[HSEsol] Cd2Mg3S3Se2 (Imm2): calculated energy band gap = 2.8 eV
[M08-HX] rhombohedral CdAl4P4Se (#160): calculated energy band gap = 4.4 eV
[DFT-PBEsol] half-Heusler YPdSb (F-43m): calculated energy band gap = 0.2 eV
[HSE03] monoclinic Zr6AlGa2C3 (#12): calculated energy band gap = 0.0 eV
[DFT-HSE06] Hf2Ga (I4/mcm): calculated energy band gap = 0.0 eV; vs measured: band gap 0 eV (C16 (Al2Cu type), a metal, no gap)
[DFT-HSE06] tetragonal NbZn2Ga (#123): calculated energy band gap = 0.0 eV
[r2SCAN+D3(BJ)] monoclinic Ag2Br3Cl (#6): calculated energy band gap = 0.0 eV
[LMBJ] Pb3SeTe2 (P-3m1): calculated energy band gap = 1.1 eV
[DFT (LDA)] orthorhombic CaGaAlS4 (#63): calculated energy band gap = 1.5 eV
[DFT-HSE06] orthorhombic Cs2Pd3Se4 (#69): calculated energy band gap = 1.9 eV
[DFT-HSE06] Na2InGaTe4 (I-42m): calculated energy band gap = 1.2 eV
[evGW0@r2SCAN] Cs2SrMgBr6 (Fm-3m): calculated energy band gap = 6.9 eV
[SG4] tetragonal Ni6Zn2N (#123): calculated energy band gap = 0.0 eV
[r2SCANh] Mg4ZnO5 (I4/mmm): calculated energy band gap = 4.4 eV
[DFT-HSE06] monoclinic Te2SeSO8 (#8): calculated energy band gap = 4.2 eV
[HLE17] wurtzite zinc telluride (#186), +1% (11-20) biaxial strain: calculated energy band gap = 1.7 eV; vs measured: ZnTe (P63mc): band gap 2.3 eV (nanostructure, micro-photoluminescence of single nanowires at room temperature)